* dinickel silicide (010) in Pnma, orthorhombic, film thickness 7.4 Å: PBE work function φ 4.79 eV [observed: Ni2Si (Pnma): work function = 4.9 eV]
* TiWC₂ (112̄0) in R3̄m, rhombohedral, film thickness 6.0 Å: revPBE work function φ 4.05 eV
* LaIn3 in Pm-3m, (111) surface, 11.1 Å film: vdW-DF-C09 work function φ 3.38 eV
* W3Re in Immm, (010) surface, 4.4 Å film: PBEsol work function φ 4.69 eV
* PdAs2 in C2/c, (001) surface, 13.3 Å film: PBE work function φ 4.62 eV
* W₃Ge₂Si₄ (010) in Fmm2, orthorhombic, film thickness 20.8 Å: rev-vdW-DF2 work function φ 4.57 eV
* HfZr2NbN4 in P-6m2, (11-20) surface, 7.7 Å film: PBEsol work function φ 3.93 eV
* rock-salt InN in Fm-3m, (110) surface, 11.5 Å film: PBE work function φ 4.27 eV
* face-centered cubic silver (111), film thickness 16.4 Å: PBE work function φ 4.43 eV [observed: work function = 4.56 eV ((111) face)]
* C in Fmmm, sheet, 2 layers: PBEsol (remark: doubtful) work function φ 4.32 eV [observed: C (graphene monolayer, P63/mmc): work function = 4.4 eV (monolayer, UPS)]
* CrTi3ZrN5 in I4mm, (110) surface, 6.4 Å film: r2SCAN work function φ 2.73 eV
* HfTaN₂ (112̄0) in P6̄m2, hexagonal, film thickness 6.1 Å: PBE work function φ 4.02 eV
* LaIrGe₃ (100) in I4mm, tetragonal, film thickness 4.4 Å: PBEsol work function φ 4.30 eV
* MoSSe, substitutional Cl on the Se site in a sheet, Cl doping level: 8.33%: PBEsol (remark: doubtful) work function φ 3.97 eV
* Co₂GeSi (100) in P2₁, monoclinic, film thickness 13.6 Å: LDA work function φ 4.80 eV
* rock-salt TaC in Fm-3m, (110) surface, 15.7 Å film: revPBE work function φ 3.92 eV [observed: TaC (Fm-3m): work function = 3.8 eV]
* C54 TiSi2 in Fddd, (100) surface, 3.6 Å film: r2SCAN work function φ 3.95 eV [observed: TiSi2 (Fddd): work function = 4 eV (approximate mid-value of reported values)]
* NbWS₂Se₂ in Cm, monoclinic, two-dimensional (2D) nanosheet, thickness 1 layer: r2SCAN+rVV10 work function φ 5.81 eV
* HfNiGe₂ (100) in Pmn2₁, orthorhombic, film thickness 3.9 Å: PBE work function φ 4.47 eV
* Hf₃As₂S₃ (101̄0) in P6̄2m, hexagonal, film thickness 12.4 Å: PW91 work function φ 4.28 eV
* Li3Ga2 in R-3m, (0001) surface, 4.6 Å film: LDA (remark: doubtful) work function φ 2.29 eV
* HfTaSe₄, two-dimensional (2D) nanosheet: PBE work function φ 4.81 eV
* WMoSi₄ (100) in C2/m, monoclinic, film thickness 7.9 Å: optB88-vdW work function φ 4.53 eV
* CsMn₂P₂ (101) in I4/mmm, tetragonal, film thickness 7.4 Å: LDA work function φ 3.99 eV